DFT-PBEsol predicts that β-Fe2PO5 in I41/amd (+1.6% uniaxial strain along [001]) has a mean density of states in a window of roughly ±0.4 eV centred on E$_F$ of 0.504 states/eV per atom, a maximum spin magnetic moment on a single atom of 3.546 μ_B, an E(ε) − E(0) of 1.102 meV/atom and an axial stress under uniaxial loading (tensile positive) of 2.190 GPa. Measurements on unstrained Fe2PO5 (Pnma) find an ordered moment of 4.22 μB (for Fe, the larger of two iron sites, at 12.1 K).

DFT-r2SCAN gives Cr2 K5 O7 Rb1 in #7 a calculated k-mesh bandgap (can be wider than the actual bandgap, values under 0.1 eV given as 0) of 1.66 eV.